Calculated properties

Cd2S3Se2Zn3 [Cm], neutral missing S atom (V_{S}) (next to 4 Zn), 30-atom cell by DFT (PBEsol) -> calculated widest gap near the Fermi level 1.098 eV, calculated gap between filled and empty levels 1.098 eV
orthorhombic BaO3Ti, neutral missing Ba atom (V_{Ba}), 30-atom cell by hybrid DFT (HSE06) -> calculated widest gap near the Fermi level 2.508 eV, calculated gap between filled and empty levels 0.000 eV, net spin moment of the cell 2 μB, largest spin moment on one atom 0.614 μB; vs expt.: BaO3Ti (P4mm): band gap = 3.1 eV (undoped, approximate)
skippenite (Bi2Se2Te), I at the Se position (I_{Se}), 1 in 14 by MGGAC -> calculated widest gap near the Fermi level 1.563 eV, calculated gap between filled and empty levels 0.000 eV; vs expt.: undoped Bi2Se2Te (alloy, R-3m): band gap = 0.25 eV (ARPES at 10-80 K)
CdHg2Te4Zn [P1], neutral Te interstitial (Te_{i}), 32-atom cell by M06-SX -> calculated widest gap near the Fermi level 0.992 eV, calculated gap between filled and empty levels 0.992 eV
Ag2SiSnTe4 [Fmm2], neutral missing Ag atom (V_{Ag}), 32-atom cell by hybrid DFT (HSE06) -> calculated widest gap near the Fermi level 0.662 eV, calculated gap between filled and empty levels 0.000 eV
Mg3CdZn2Se6 [Cm], neutral Cd-on-Zn antisite (site 2 of 2), 36-atom cell by DD-r²SCANH -> calculated widest gap near the Fermi level 3.264 eV, calculated gap between filled and empty levels 3.264 eV
Ga4Se3Te [P21/m] by EV93 -> calculated widest gap near the Fermi level 1.265 eV, calculated gap between filled and empty levels 1.265 eV
orthorhombic BeN2Si, Te at the Be position (Te_{Be}), 1 in 8 by PBEsol0 -> calculated widest gap near the Fermi level 2.798 eV, calculated gap between filled and empty levels 2.798 eV
Bi4LiNb3O14 [C2/c], neutral missing O atom (V_{O}) (site 3 of 7), 44-atom cell by WC -> calculated widest gap near the Fermi level 1.707 eV, calculated gap between filled and empty levels 0.885 eV; vs expt.: undoped Bi4LiNb3O14 (C2/c): band gap = 3.0 eV (UV-visible spectra)
SSeTlY [P63mc], P at the Se position (P_{Se}), 1 in 8 by r²SCAN+rVV10 (remark: doubtful: the moment doesn't fit the electron count, so bands are partly filled on this k-mesh) -> calculated widest gap near the Fermi level 1.378 eV, calculated gap between filled and empty levels 0.000 eV
CdMgSe3Zn [P3m1], neutral missing Zn atom (V_{Zn}), 54-atom cell by DD-r²SCANH -> calculated widest gap near the Fermi level 1.905 eV, largest spin moment on one atom 0.261 μB
1T-Se2Sn, Hf at the Sn position (Hf_{Sn}), 5.56% Hf by DFT-LDA -> calculated widest gap near the Fermi level 0.506 eV, calculated gap between filled and empty levels 0.506 eV; vs expt.: undoped Se2Sn (1T layered hexagonal (trigonal), P-3m1): band gap = 1.0 eV (optical absorption)
PtSe4Te, 2D form by HSEsol -> calculated widest gap near the Fermi level 0.949 eV, calculated gap between filled and empty levels 0.949 eV
cubic perovskite Cl3MgRb, Pb at the Mg position (Pb_{Mg}), 1 in 7 by PBEsol+D3 -> calculated widest gap near the Fermi level 4.380 eV, calculated gap between filled and empty levels 4.380 eV
AgF4K [I4/mcm], O at the F position (O_{F}), 12.5% O by CAM-B3LYP (remark: doubtful) -> calculated widest gap near the Fermi level 6.339 eV
Cd5S5TeZn [Cm] by BLYP -> calculated widest gap near the Fermi level 0.466 eV, calculated gap between filled and empty levels 0.466 eV
Cl6NaSr2Tl [R3], Ba at the Sr position (Ba_{Sr}) (site 2 of 2), 1 in 8 by vdW-DF-C09 -> calculated widest gap near the Fermi level 4.382 eV, calculated gap between filled and empty levels 4.382 eV
Ag2CdGeS4 [Pmn21], Br substituting for S (site 2 of 3), 1 in 16 by hybrid DFT (HSE06) -> calculated widest gap near the Fermi level 1.240 eV, calculated gap between filled and empty levels 0.000 eV; vs expt.: undoped Ag2CdGeS4 (orthorhombic, Pna2_1, Pna21): band gap = 2.32 eV
MoS2Cl3 [P21/c], neutral Cl vacancy (site 2 of 3), 24-atom cell by HSE06+D3(BJ) -> calculated widest gap near the Fermi level 1.818 eV, calculated gap between filled and empty levels 1.818 eV, net spin moment of the cell 1 μB, largest spin moment on one atom 0.964 μB
CaGe2O5 [P-1] by DD-RSH-CAM+SOC -> calculated widest gap near the Fermi level 6.494 eV, calculated gap between filled and empty levels 6.494 eV
BaCINO [Pnma], As at the C position (As_{C}), 1 in 8 by hybrid DFT (HSE06) -> calculated widest gap near the Fermi level 1.705 eV, calculated gap between filled and empty levels 1.507 eV, net spin moment of the cell 1 μB, largest spin moment on one atom 0.382 μB
Ga5Al2P5As2 [Cm] by hybrid DFT (HSE06) -> calculated widest gap near the Fermi level 2.154 eV, calculated gap between filled and empty levels 2.154 eV
AuClO [R-3] by r²SCANh -> calculated widest gap near the Fermi level 2.009 eV, calculated gap between filled and empty levels 2.009 eV
triclinic CuWO4 [P-1], Fe substituting for Cu, 1 in 4 by hybrid DFT (HSE06) (remark: not the ground state; doubtful) -> calculated widest gap near the Fermi level 1.171 eV; vs expt.: undoped CuWO4 (P-1): band gap = 2.3 eV